{"formula": "SiGe", "sg": "I-4m2", "case": "+1% uniaxial strain along [110]", "xc": "MACE-MPA-0 (machine-learned potential)", "volume per atom [Å^3/atom]": 21.8}
{"formula": "Na2MoO4", "sg": "Fd-3m", "case": "+2% biaxial strain in the (001) plane", "measured": "unstrained Na2MoO4 (Fd-3m): volume = 13.50 Å³/atom (298 K, diffraction)", "xc": "BLYP", "volume per atom [Å^3/atom]": 14.8}
{"formula": "AsSbO4", "sg": "#52", "xc": "r2SCAN", "remark": "doubtful", "hole effective mass (harmonic mean over directions) [m_0]": 1.759}
{"formula": "monoclinic AlGaO3", "sg": "C2/m", "xc": "PBEsol", "average Al-site bond length (6 nearest neighbors) [Å]": 2.185}
{"formula": "LiAgTaNbO6", "sg": "#146", "case": "uniaxial [1-100] strain of +2%", "xc": "PW91", "remark": "doubtful", "electron effective mass m* [m_0]": 1.11}
{"formula": "PtPd5Ge2Si", "sg": "#6", "case": "uniaxial [100] strain of -1%", "xc": "PET-OMat-S (machine-learned potential)", "volume per atom [Å^3/atom]": 15.2}
{"formula": "silicon(IV) oxide (SiO2)", "sg": "#1", "case": "biaxially strained by +1% in the (001) plane, cell otherwise fixed", "xc": "PBEsol", "⟨dNN⟩ [Å]": 1.634, "smallest first-neighbour distance of silicon [Å]": 1.623, "maximum distance from Si to its first-shell neighbors [Å]": 1.655}
{"formula": "HfSeTe", "case": "sheet", "xc": "r2SCAN", "IP [eV]": 5.02}
{"formula": "WTi3N4", "sg": "#164", "xc": "PET-MAD-S 1.6 (machine-learned potential)", "remark": "without LO-TO splitting", "highest phonon wavenumber at q = 0 (without LO–TO splitting) [cm⁻¹]": 560}
{"formula": "Pb2TiSnO6", "sg": "#25", "xc": "PBE", "remark": "doubtful: it includes the strain energy of another functional's geometry", "E_f [eV/atom]": -1.77}
{"formula": "Si", "sg": "C2/m", "case": "+3.6% uniaxial strain along [100]", "measured": "unstrained Si (Fd-3m): band gap = 1.11 eV (300 K)", "xc": "GW (G₀W₀@PBE)", "calculated bandgap energy [eV]": 0.80}
{"formula": "LiNbO3-type zinc metagermanate", "sg": "#161", "case": "biaxially strained by +2% in the (10-10) plane, cell otherwise fixed", "xc": "HSE06@PBE", "calculated direct band gap [eV]": 2.569}
{"formula": "VNbC2", "sg": "#166", "case": "in the unit cell of TaNbC2", "xc": "r2SCAN", "density of states N(E) averaged over approximately EF ± 0.2 eV [states/eV per atom]": 0.469, "mean Fermi speed [10⁵ m/s]": 4.519}
{"formula": "WMo3N4", "sg": "#44", "case": "uniaxial [001] strain of -1.2%", "xc": "PET-MAD-S 1.6 (machine-learned potential)", "volume per atom [Å^3/atom]": 10.0}
{"formula": "GeSi5N8", "sg": "#6", "case": "+1.5% (001) biaxial strain", "xc": "HSE06@PBE", "calculated direct band gap [eV]": 5.601}
{"formula": "Ni4GeSi3", "sg": "R3", "case": "-0.5% biaxial strain in the (0001) plane", "xc": "PBE", "unit-cell parameter a [Å]": 6.402, "cell length c [Å]": 8.059, "D_calc [g/cc]": 6.821, "⟨dNN⟩ [Å]": 2.380, "smallest first-neighbour distance of nickel [Å]": 2.357, "maximum distance from Ni to its first-shell neighbors [Å]": 2.888}
{"formula": "zinc monoxide (ZnO)", "case": "uniaxial [0001] strain of +3%, laterally clamped", "measured": "unstrained ZnO (P63mc): band gap = 3.4 eV (298 K)", "xc": "PBEsol+D3(BJ)", "calculated direct band gap [eV]": 0.633}
{"formula": "zinc-blende ZnS", "sg": "#216", "measured": "formation enthalpy = -203 kJ/mol (β)", "xc": "PBE", "E_f [eV/atom]": -0.82}
{"formula": "Co2OS", "sg": "#115", "case": "ferromagnetically ordered", "xc": "PBE", "volume per atom [Å^3/atom]": 12.3}
{"formula": "CuAlTi2O6", "sg": "#146", "case": "-2.25% (0001) biaxial strain", "xc": "rigid-ion Morse (force field)", "volume per atom [Å^3/atom]": 9.2}
{"formula": "IrCo2", "sg": "P3m1", "case": "at 6 GPa", "xc": "PBEsol", "net magnetic moment μ [μ_B/atom]": 0.00}
{"formula": "Ti2W2NiCu3", "sg": "I4mm", "xc": "EAM (force field)", "remark": "doubtful: it relaxed to a cell whose proportions differ from the given one's by over 8%; without LO-TO splitting", "highest phonon wavenumber at q = 0 (without LO–TO splitting) [cm⁻¹]": 278}
{"formula": "Na2CrFeF6", "sg": "#12", "case": "biaxially strained by -3% in the (001) plane, cell otherwise fixed", "xc": "PBE", "net magnetic moment μ [μ_B/atom]": 0.76}
{"formula": "NaLi2VF8", "sg": "Cmcm", "xc": "r2SCAN", "maximum site-projected spin moment [μB]": 0.000}
{"formula": "Ag3Ni3Sn2", "sg": "P4mm", "xc": "AM05", "density of states N(E) averaged over approximately EF ± 0.2 eV [states/eV per atom]": 0.611}
{"formula": "Zn3Fe4O6F6", "sg": "#121", "xc": "PBE+U", "net magnetic moment μ [μ_B/atom]": 0.00}
{"formula": "magnesium diiodide (MgI2)", "case": "isolated sheet", "xc": "rSCAN", "electron affinity [eV]": 2.57}
{"formula": "Sc2Al2As3N", "sg": "I4/mmm", "xc": "PBEsol", "volume per atom [Å^3/atom]": 17.2}
{"formula": "willemite-II trisilicon tetranitride", "case": "uniaxial [001] strain of +3%", "measured": "Si3N4 (amorphous): electron mass = 0.5 m_e (film, approximate value)", "xc": "PBE", "remark": "doubtful", "electron effective mass m* [m_0]": 0.80}
{"formula": "rubidium hexafluoronickelate(IV) (Rb2NiF6)", "sg": "#225", "case": "+2% (001) biaxial strain", "xc": "HSE06", "calculated direct band gap [eV]": 4.379}
{"formula": "InAlSbAs", "sg": "#160", "case": "in the unit cell of InGaSbAs", "xc": "PET-MAD-S 1.6 (machine-learned potential)", "softest optical mode frequency at q = 0 (negative if unstable) [cm⁻¹]": 50.72}
{"formula": "stannous selenide (SnSe)", "sg": "#129", "measured": "SnSe (Pnma): density = 6.179 g/cm³", "xc": "rev-vdW-DF2", "D_calc [g/cc]": 5.965, "⟨dNN⟩ [Å]": 2.892, "unit-cell parameter a [Å]": 5.145, "cell length c [Å]": 4.158, "average Se-site bond length (4 nearest neighbors) [Å]": 2.892}